Computed values

| Crystal | Symmetry | measured | Functional | Average volume per atom [A^3/atom] |
|---|---|---|---|---|
| cubic IrSi | P213 | IrSi (Pnma): volume = 13.99 Å³/atom (diffraction) | r2SCAN | 13.3 |
| CeZrNi4 | F-43m | - | PBEsol | 14.2 |
| rhombohedral ordered CdS0.5Te0.5 | R3m | - | PET-OMat-S (machine-learned potential) | 31.0 |
| orthorhombic Al4Ga2PNAs4 | C222 | - | PBE | 20.3 |